## K3AgCr2O8 (P-3m1)
DFT-PBEsol results
E_form: -1.83 eV/atom

## Ga3AlP2As2 (Amm2), +2.4% uniaxial strain along [010], other dimensions held
DFT-PBE results
calculated lowest direct bandgap: 0.797 eV

## zinc-blende Si0.5Ge0.5, shear strain of +2.25% between the [110] and [001] directions
PET-OMat-S (machine-learned potential) results
strain energy Es: 2.296 meV/atom
shearing stress: 1.488 GPa

## rutile TiO2, (110) in-plane biaxial strain of +3%, no out-of-plane cell relaxation
GW (G0W0 from PBE) results
calculated Eg: 3.02 eV
observed: unstrained TiO2 (P42/mnm): band gap 2.92 eV (polycrystal, 93% dense, diffuse reflectance)

## SrCO3 (Pnma)
DFT-PBE results
E_form: -2.29 eV/atom
observed: formation enthalpy -1235 kJ/mol, or -2.56 eV/atom

## BN (F-43m), -2.4% biaxial strain in the (001) plane
DFT-r2SCAN results
mean atomic volume: 5.7 Å3/atom
observed: unstrained BN (F-43m): volume 5.91 Å³/atom (diffraction)

## ordered CsSnCl1.5Br1.5 (Pmm2), biaxially strained by -1.2% in the (001) plane
MS2 results
me*: 0.25 mₑ

## AgAuO (Cmme), +0.8% uniaxial strain along [100]
PBE0@PBE results
calculated lowest direct bandgap: 2.414 eV

## Au2S3 (Fdd2)
DFT-r2SCAN results
remark: doubtful
E_form: 0.00 eV/atom

## VK3O4 (I-42m)
DFT-r2SCAN results
mean atomic volume: 20.1 Å3/atom
observed: volume 17.82 Å³/atom (diffraction)

## Al3Sc2YN6 (P3m1)
DFT-PBEsol results
E_form: -1.56 eV/atom

## Sn2CuSbBr8 (P4mm), cell parameters taken from CuSn2SbCl8
DFT-HSE06 results
calculated lowest direct bandgap: 1.693 eV